Calculated properties

1. CuHg2GaS4 (I-4): PET-OMAD-S (machine-learned potential) formation energy -0.40 eV per atom
2. wurtzite ZnS (P63mc), -1% biaxial strain in the (10-10) plane: r2SCAN meta-GGA volume 19.3 Å³ per atom [measured: unstrained ZnS (P63mc): volume = 19.81 Å³/atom (diffraction)]